At the r2SCAN meta-GGA level, NaCl-type AlN with 16.7% Ca and 8.33% Ta substitution on the cation sublattice (stress-free, Al36Ca8Ta4N48 SQS supercell, one configuration) (remark: not checked against measurements) shows an a-axis lattice constant of 4.260 angstrom.

According to r2SCAN meta-GGA, zinc-blende-type AlN alloyed with Sb at a cation fraction of 25% (stress-free, Al36Sb12N48 SQS supercell, one configuration) (remark: not checked against measurements) has an a-axis lattice constant of 4.568 angstrom.

At the DFT (PBEsol) level, layered h-GaN (constrained flat) with 33.3% Sc on the cation sublattice and the dopants successively filling adjacent c-planes (relaxed lattice, Ga32Sc16N48 simulation cell) shows an a-axis lattice constant of 3.485 angstrom and a lattice parameter c of 4.448 angstrom.

At the r²SCAN+rVV10 level, layered hexagonal (held flat) AlN with Mg on 12.5% of the cation sites and Si on 12.5% of the cation sites (stress-free, one quasi-random Al36Mg6Si6N48 cell) (remark: not checked against measurements) shows an a-axis lattice constant of 3.301 angstrom and a lattice parameter c of 4.137 angstrom.

According to DFT (PBEsol), D022 NbPd3 (I4/mmm) has a cell parameter a of 3.878 angstrom and a c of 7.964 angstrom. Experiment gives it a = 3.87, c = 7.96 Å (diffraction).

At the DFT-LDA level, rutile TiO2 codoped with 1 Ta_Ti and 1 N_O per 8 f.u. (lowest-energy config. found, stress = 0, SG Cm, ideal rutile axes, a ≤ b) (remark: not checked against measurements) shows an a-axis lattice constant of 4.582 angstrom, a unit-cell edge length b of 4.582 angstrom, a c of 2.947 angstrom, a V/Z of 30.94 Å3 and a largest absolute difference between a cell angle and 90° of 0.3 degrees.

According to DFT-LDA, perovskite-type CaHfO3 (film orientation: (111), biaxial strain: 0%, SG: P21/c, axes: pseudocubic, a ≤ b ≤ c) (remark: not checked against measurements) has an a-axis lattice constant of 3.916 angstrom, a unit-cell edge length b of 3.963 angstrom, a c of 3.963 angstrom, a V/Z of 61.49 Å3, an average cation–anion–cation bond angle between linked octahedra of 145.3 degrees and a largest absolute difference between a cell angle and 90° of 0.7 degrees.

According to DFT (PBEsol), rock-salt MgO (stress-free, space group Fm-3m, pseudocubic axes a ≤ b ≤ c) has an a-axis lattice constant of 4.211 angstrom, a unit-cell edge length b of 4.211 angstrom, a c of 4.211 angstrom and a V/Z of 18.66 Å3.

According to r²SCAN+rVV10, perovskite-type SrZrO3 (pseudomorphic (001) layer, equibiaxial strain -1%, crystal symmetry P21/m, pseudocubic axis convention a ≤ b) (remark: not checked against measurements) has an a-axis lattice constant of 4.059 angstrom, a unit-cell edge length b of 4.059 angstrom, a c of 4.132 angstrom, a V/Z of 68.08 Å3, an average cation–anion–cation bond angle between linked octahedra of 155.2 degrees and a largest absolute difference between a cell angle and 90° of 0.4 degrees.

According to r²SCAN+rVV10, wurtzite AlN with 16.7% Ca and 16.7% Hf on the cation sublattice ((0001)-oriented film at +2% biaxial strain, single Al32Ca8Hf8N48 special quasirandom structure) (remark: not checked against measurements) has an a-axis lattice constant of 3.364 angstrom and a lattice parameter c of 5.029 angstrom.

According to r2SCAN meta-GGA, layered hexagonal AlN co-doped with 16.7 cat% Mg and 8.33 cat% Ta, held flat (Al36Mg8Ta4N48 SQS supercell, one configuration, coherent with wurtzite (0001) at -2% biaxial strain) (remark: not checked against measurements) has an a-axis lattice constant of 3.120 angstrom and a lattice parameter c of 4.575 angstrom.

According to DFT-LDA, halite-structured GaN with a cation-site Mg occupancy of 8.33% and an anion-site O occupancy of 8.33% (stress-free, Ga44Mg4N44O4 SQS supercell, one configuration) (remark: not checked against measurements) has an a-axis lattice constant of 4.188 angstrom.

According to r²SCAN+rVV10, NaCl-type AlN with 16.7% Zn and 16.7% Si substitution on the cation sublattice (stress-free, Al32Zn8Si8N48 SQS supercell, one configuration) (remark: not checked against measurements) has an a-axis lattice constant of 4.056 angstrom.

At the r²SCAN+rVV10 level, NaCl-type GaN with 12.5% Ca and 12.5% Ti substitution on the cation sublattice (stress-free, Ga36Ca6Ti6N48 SQS supercell, one configuration) (remark: not checked against measurements) shows an a-axis lattice constant of 4.401 angstrom.

At the r²SCAN+rVV10 level, perovskite-type BaSnO3 (pseudomorphic (001) layer, equibiaxial strain -1%, crystal symmetry P4/mmm, pseudocubic axis convention a ≤ b) (remark: not checked against measurements; functionals give different space groups) shows an a-axis lattice constant of 4.080 angstrom, a unit-cell edge length b of 4.080 angstrom, a c of 4.147 angstrom, a V/Z of 69.03 Å3 and an average cation–anion–cation bond angle between linked octahedra of 180.0 degrees.

At the DFT (PBEsol) level, Pca21-phase Hf0.5Zr0.5O2 with silicon on 6.25% of its cation sites and charge-uncompensated vacancies on 1.56% of its O sites (stress-free, Hf15Zr15Si2O63 SQS supercell, one configuration) (remark: not checked against measurements) shows an a-axis lattice constant of 5.261 angstrom, a cell parameter b of 5.018 angstrom and a lattice parameter c of 5.037 angstrom.